Computed values

Calculations on ordered Ga₀.₂₅Al₀.₇₅N (Pm, monoclinic) with r²SCAN yield a calculated E_g of 4.04 eV. As measured, Ga0.25Al0.75N (alloy, wurtzite, P63mc) has a band gap of 5.25 eV (film, 300 K, deep-UV photoluminescence).